When Ag2PdSn [Pm] (-1% uniaxial strain along [001]) is calculated with PBEsol, the theoretical band gap is 0.00 eV. When Ca2N2W [C2/m] (+3% biaxial strain in the (100) plane, other dimensions held) is calculated with PBE, the mean distance to the nearest neighbour is 2.141 Å, the shortest distance from Ca to its first shell of neighbours is 2.413 Å and the longest distance from Ca to its first shell of neighbours is 2.736 Å. When FeLiO4Pd2 [C2/m] (+1% biaxial strain in the (010) plane) is calculated with PBEsol, the net magnetic moment is 0.28 μB/atom. We ran PET-OMat-S (machine-learned potential) on hexagonal delafossite CuO2Sc (at 3 GPa) and found that its volume is 12.8 Å³/atom. When CuO2Sc (P63/mmc) at ambient pressure is measured, the volume is 12.74 Å³/atom (290 K, diffraction). We ran PBE+D3(BJ) on NbMoSe2Te2 [P-6m2] (at 3 GPa) and found that its volume is 21.1 Å³/atom. We ran SevenNet-0 (machine-learned potential) on Ag3AlO3 [R32] and found that its lowest optical phonon at the zone centre (negative if imaginary) is -98.09 cm⁻¹. When CoIrSi2 [P21] is calculated with MS2, the theoretical band gap is 0.00 eV. We ran r2SCAN on MnP-type palladium monogermanide [Pnma] and found that its density of states within about 0.2 eV of the Fermi level is 0.240 states/eV per atom. When Ag2AuCuIn12 [Pmm2] (-0.8% biaxial strain in the (100) plane) is calculated with r2SCAN (remark: doubtful), the energy relative to the unstrained cell is 0.716 meV/atom. When vanadium pentoxide [I4/mmm] (at 2.5 GPa) is calculated with PBE, the volume is 15.3 Å³/atom. In the lab, V2O5 (Pmmn) at ambient pressure shows a volume of 12.91 Å³/atom (diffraction). We ran PET-OMat-S (machine-learned potential) on TiNiSi [F-43m] (remark: without LO-TO splitting) and found that its highest zone-center phonon frequency is 334 cm-1. When CoSn2 [I4/mcm] (+3% biaxial strain in the (001) plane, other dimensions held) is calculated with PBEsol (remark: without LO-TO splitting), the highest zone-center phonon frequency is 205 cm-1.